Simulation summary

- orthorhombic Ca$_{2}$Zn$_{3}$Sn$_{6}$ (Cmcm): r²SCAN D(E$_{F}$) 0.23 per eV per atom
- cubic ZrRhIrIn (F$\bar{4}$3m): r²SCAN R at λ = 450 nm 46 %, R at λ = 550 nm 39 %, R at λ = 633 nm 49 %, R at λ = 650 nm 50 %
- C10H8FNO4 (P-1): r²SCAN+rVV10 V/N 9.3 Å³/atom [expt.: volume = 10.18 Å³/atom (293 K, diffraction)]
- monoclinic C$_{5}$H$_{3}$ClCuNS (P2$_{1}$/c): r²SCAN+rVV10 occupation n_1s per H atom 0.6, barycentre of the filled part of the H 1s band referenced to the valence band edge E$_{v}$ -7.43 eV, occupation n_3p per S atom 4.4, barycentre of the filled part of the S 3p band referenced to the valence band edge E$_{v}$ -3.90 eV, occupation n_3p per Cl atom 5.0, barycentre of the filled part of the Cl 3p band referenced to the valence band edge E$_{v}$ -5.23 eV
- triclinic C$_{9}$H$_{11}$Cl$_{3}$N$_{2}$O$_{3}$ (P$\bar{1}$): r²SCAN+rVV10 E$_{form}$ -0.32 eV/atom
- Ca6Rh2Au (Immm): r²SCAN product of resistivity and electron mean free path along the least favourable axis 37.8 ×10⁻¹⁶ Ω m², transport spin polarisation 13 %
- monoclinic Hf$_{3}$ZnAl$_{3}$ (C2/m): r²SCAN ħω_p 4.48 eV, rms band velocity at the Fermi level 5.54 ×10⁵ m/s, resistivity–mean free path product (ρλ) 14.1 ×10⁻¹⁶ Ω m², min. plasma freq. 2.77 eV, largest principal value of ω$_{p}$ 6.36 eV, ρ$_{0λ}$ along the best axis 7.43 ×10⁻¹⁶ Ω m²
- monoclinic MnPdAsO$_{6}$ (C2/c): r²SCAN+U b-axis hole effective mass 1.4 mₑ, hole mass 9° off the c-axis 2.0 mₑ, effective hole mass along a direction tilted 9° from the normal to the b–c plane 6.1 mₑ